Benchmark for Pb2Bi2Te5 (P-3m1)

Formation energy
- calculated, HSE06+D3: -0.334 eV/atom
- calculated, r²SCAN+rVV10: -0.301 eV/atom
- calculated, vdW-DF3-opt2: -0.291 eV/atom
- calculated, r2SCAN: -0.311 eV/atom
- calculated, rVV10: -0.249 eV/atom
- calculated, optB88-vdW: -0.29 eV/atom
- calculated, rev-vdW-DF2: -0.244 eV/atom
- calculated, LDA: -0.226 eV/atom
- expt.: -225 kJ/mol, or -0.259 eV/atom (formation enthalpy)

Lattice constant c
- calculated, rev-vdW-DF2: 18.2 Å
- calculated, rVV10: 18.39 Å
- calculated, r²SCAN+rVV10: 18.43 Å
- expt.: 17.5 Å (hexagonal)
- expt.: 17.86 Å

Lattice constant a
- calculated, rVV10: 4.549 Å
- calculated, rev-vdW-DF2: 4.487 Å
- calculated, r²SCAN+rVV10: 4.454 Å
- expt.: 4.42 Å
- expt.: 4.46 Å (hexagonal)